Computed values

Q: What does GGA-PBEsol give for the (110) surface of AuCu2 [I4/mmm] (8.6 Å film)?
A: The D(E) averaged from about 0.2 eV below to about 0.2 eV above EF is 0.314 states/eV per atom.

Q: What does r2SCAN+rVV10 give for trigonal Al2N6Ti5V3 [P3m1] (remark: doubtful: it includes the strain energy of another functional's geometry)?
A: The heat of formation is -1.5 eV per atom.

Task: estimate the TM result for monoclinic hafnium oxide [C2/m].
Answer: calculated Eg (direct) 4.848 eV
Experimentally, HfO2 (monoclinic, P21/c) has a smallest direct gap of 5.61 eV (powder, 300 K, diffuse reflectance).

Task: estimate the r2SCAN+SOC result for the (110) surface of CsCl-type LaAg [Pm-3m] (10.6 Å film).
Answer: D(E) averaged from about 0.2 eV below to about 0.2 eV above EF 0.977 states/eV per atom